{"compound": "NbSnC2", "space_group": "R3m, rhombohedral", "method": "PET-OMAD-S (machine-learned potential)", "remark": "without LO-TO splitting", "highest Γ-point phonon frequency [1/cm]": 631}
{"compound": "Zr2Fe", "space_group": "I4/mcm, tetragonal", "system": "+1.5% [100] uniaxial strain, lateral dimensions fixed", "method": "r2SCAN", "remark": "without LO-TO splitting", "highest Γ-point phonon frequency [1/cm]": 248}
{"compound": "HgO", "space_group": "P63mc", "method": "PBE", "remark": "without LO-TO splitting", "highest Γ-point phonon frequency [1/cm]": 369}
{"compound": "InAl2P2As", "space_group": "P3m1, trigonal", "system": "sheared by +1.12% between the [1-100] and [11-20] axes", "method": "PBE", "remark": "without LO-TO splitting", "highest Γ-point phonon frequency [1/cm]": 409}
{"compound": "ordered Ge0.5Si0.5O2", "space_group": "Cmmm, orthorhombic", "system": "+1.6% [100] uniaxial strain, lateral dimensions fixed", "method": "PBEsol", "remark": "without LO-TO splitting", "highest Γ-point phonon frequency [1/cm]": 855}
{"compound": "MoRu", "space_group": "P-6m2", "system": "-2.4% biaxial strain in the (0001) plane", "method": "MACE-MPA-0 (machine-learned potential)", "remark": "without LO-TO splitting", "highest Γ-point phonon frequency [1/cm]": 128}
{"compound": "ordered W0.375Mo0.625", "space_group": "C2/m, monoclinic", "method": "EAM (force field)", "remark": "without LO-TO splitting", "highest Γ-point phonon frequency [1/cm]": 274}
{"compound": "orthorhombic tridymite (SiO2)", "space_group": "C2221", "system": "+2.4% biaxial strain in the (001) plane, other dimensions held", "method": "PBE", "remark": "without LO-TO splitting", "highest Γ-point phonon frequency [1/cm]": 1223, "experiment": "unstrained SiO2 (rutile (stishovite), P42/mnm): highest zone-centre phonon = 967 cm⁻¹ (Raman scattering)"}
{"compound": "La2S2Te", "space_group": "I4/mmm, tetragonal", "system": "at 6 GPa", "method": "PBEsol", "remark": "without LO-TO splitting", "highest Γ-point phonon frequency [1/cm]": 336}
{"compound": "ScP", "space_group": "P63/mmc, hexagonal", "method": "PBEsol", "remark": "without LO-TO splitting", "highest Γ-point phonon frequency [1/cm]": 361}
{"compound": "TaSe2", "system": "free-standing 2D crystal", "method": "MACE-MPA-0 (machine-learned potential)", "remark": "without LO-TO splitting", "highest Γ-point phonon frequency [1/cm]": 247}
{"compound": "ordered TaAs1.5P0.5", "space_group": "Cm, monoclinic", "system": "[001] axis strained uniaxially by +1%", "method": "PBEsol", "remark": "without LO-TO splitting", "highest Γ-point phonon frequency [1/cm]": 343}
{"compound": "ordered Zr0.5Ti0.5O2", "space_group": "P2/c, monoclinic", "method": "r2SCAN", "remark": "without LO-TO splitting", "highest Γ-point phonon frequency [1/cm]": 814, "experiment": "Zr0.5Ti0.5O2 (alloy, Pbcn): highest zone-centre phonon = 799 cm⁻¹ (Raman spectroscopy)"}
{"compound": "LiH", "space_group": "Fm-3m", "method": "PBEsol", "remark": "without LO-TO splitting", "highest Γ-point phonon frequency [1/cm]": 629, "experiment": "highest zone-centre phonon = 590.4 cm⁻¹ (zone-centre TO phonon)"}
{"compound": "NaBrF2", "space_group": "R-3m, rhombohedral", "method": "PET-MAD-S 1.6 (machine-learned potential)", "remark": "without LO-TO splitting", "highest Γ-point phonon frequency [1/cm]": 497}
{"compound": "InAlAsBi", "space_group": "R3m, rhombohedral", "system": "at the lattice parameters of InAlAsSb", "method": "SevenNet-l3i5 (machine-learned potential)", "remark": "without LO-TO splitting", "highest Γ-point phonon frequency [1/cm]": 324}